Task: estimate the r2SCANh result for Fr2MoOI5 [I4mm] (uniaxial ε_[110] = -4.5%, ε⊥ = 0) (remark: not the ground state).
Answer: theoretical bandgap 1.54 eV

Task: estimate the HSE result for Ga3BP4 [P-4m2] (+1.5% (001) biaxial strain) (remark: without LO-TO splitting).
Answer: top zone-centre optical mode 650 cm-1

Task: estimate the rVV10 result for AgBrCl [P21/m] (+2% uniaxial strain along [010]).
Answer: wavenumber of the lowest-lying optical phonon at the Brillouin zone centre (negative if imaginary) 30.13 cm-1

In experiments on PbO (P4/nmm), the volume is 19.67 Å³/atom (182 K, diffraction).
Task: estimate the rVV10 result for α-PbO [P4/nmm].
Answer: cell volume per atom 20.8 A^3/atom